First-principles data

* InGa2PAs2 in Cm, no. 8: HSE06 calculated E_gap 1.18 eV
* Nb3Mo5 in P-4m2: HISS calculated E_gap 0.00 eV
* CsAgPbF6 in P312, no. 149: CAM-B3LYP calculated E_gap 6.21 eV
* RbLi2ScAs2 in P-3m1, on the lattice of RbLi2ScSb2: r²SCAN calculated E_gap 0.91 eV
* beta-beryllium oxide, +1.2% biaxial strain in the (001) plane: HSE06 calculated E_gap 8.93 eV; vs observed: unstrained BeO (wurtzite, P63mc): band gap = 10.6 eV
* Ga3AlSb3N in Pmm2, no. 25: HSE06 calculated E_gap 0.00 eV
* NbPt2S5Se in P3m1, no. 156: GFN1-xTB (tight binding) (remark: doubtful: it relaxed to a cell whose proportions differ from the given one's by over 8%) calculated E_gap 0.00 eV
* TeSe2 in C2: r²SCAN calculated E_gap 0.78 eV
* Ca2AgZn3 in R-3m, no. 166: HSEsol+SOC calculated E_gap 0.00 eV
* SrPbCdO2Cl2 in Cm, no. 8: SCAN+rVV10 calculated E_gap 3.15 eV
* In3Ga3SbAs5 in Pmm2, no. 25: r²SCAN (remark: doubtful: the gap is so narrow that the bands may be crossed or inverted) calculated E_gap 0.05 eV
* RhNi3Al4 in Im-3m: r²SCAN calculated E_gap 0.00 eV
* SrZrPd2 in P4/mmm, -1% biaxial strain in the (001) plane: MN12-SX calculated E_gap 0.00 eV
* SiPb in Ibam, on the lattice of SiSn: PBEsol calculated E_gap 0.00 eV
* SrMgAl4 in P6/mmm, no. 191: MS1 calculated E_gap 0.00 eV
* BaSr2Al2MoO9 in P-3m1, no. 164: PBEsol calculated E_gap 1.42 eV
* TiIrRhIn in I-4m2, no. 119: HSE12 calculated E_gap 0.00 eV
* MgSiO3 in C2/m, +1.6% biaxial strain in the (001) plane: DD-RSH-CAM calculated E_gap 8.68 eV; vs observed: unstrained MgSiO3 (enstatite, Pbca): band gap = 8.8 eV (300 K, normal-incidence specular reflectance)
* TaNi6Ga in P-6m2, no. 187: HSE06 calculated E_gap 0.00 eV
* Mg3NiO4 in Pm-3m, no. 221, -3% uniaxial strain along [110]: DD-RSH-CAM calculated E_gap 6.36 eV
* InAlGa2N3As in Pm: r²SCAN-L calculated E_gap 0.00 eV
* KAgZnSeS in P-1, no. 2, on the lattice of KAgCdSeS: DD-r²SCANH calculated E_gap 3.51 eV
* MgCd3S4 in C2/m: LC-ωPBE calculated E_gap 6.36 eV
* SrSn2As2 in C2/m: r²SCAN50 calculated E_gap 1.28 eV